First-principles data

According to r2SCAN, a neutral O vacancy in Zr3GeO8 (I-42m) (O-rich) has a ΔEf of 4.39 eV.
At the r2SCAN, for its lowest face level, orthorhombic Zr₃CP (Cmcm) shows a specific surface energy of 1.77 J/m2 and a work function Φ of 3.60 eV.
According to r2SCAN+D4, rhombohedral TaBSe (R-3m) has an incompressibility of 72 GPa.
According to r2SCAN+rVV10, cubic Pd₃₂C (Pm-3m) (no spin) has a calculated Eg of 0.00 eV.
At the HSE06 level, tetragonal thallium gallium telluride (I4/mcm) shows a calculated lowest direct bandgap of 1.01 eV and a calculated Eg (with SOC) of 0.81 eV. In the lab, it shows a band gap of 0.84 eV (thermal gap from electrical transport).
At the r2SCAN level, triclinic Y₁₇FeZr₆O₃₆ (P1) shows a maximum local magnetic moment of 3.28 Bohr magnetons, a magnetic polarization J of 0.01 T and an energy change from FM to the most stable non-FM ordering of -2 meV per magnetic atom.
At the r2SCAN level, triclinic Sn₈Ge₁₅RuO₄₈ (P1) shows a formation energy of -1.70 eV/atom.
According to r2SCAN+rVV10, monoclinic AuB₂₆N₂₇ (Cm) has an incompressibility of 130 GPa.
According to r2SCAN+rVV10, orthorhombic Sr₄CoNbO₈ (Cmmm) has an equilibrium crystal shape (ECS) elongation of 1.02, a Wulff shape flatness of 1.4, a surface area fraction of the dominant form on the equilibrium crystal shape of 39 %, an average surface energy of the equilibrium crystal shape of 1.25 J/m2, a formation energy ΔEf for a 5 nm crystallite of -2.781 eV/atom and a Wadell sphericity of the Wulff polyhedron of 0.89.
According to G0W0 with spin-orbit coupling, Tl2BaSe2 (R-3m) has a calculated Eg of 2.26 eV.
At the HSE06+D3 level, rhombohedral CdZnSeS (R3m) shows a magnetic moment of 0.00 Bohr magnetons per atom.
According to HSE06, as a correction to r2SCAN+rVV10, hexagonal cadmium telluride(10-10) surface has an ionisation energy calculated with HSE06 of 5.77 eV and an electron affinity (EA) from the HSE06 hybrid functional of 4.16 eV. Measurements on CdTe (F-43m) find an ionisation energy of 5.8 eV and an electron affinity of 4.5 eV (300 K).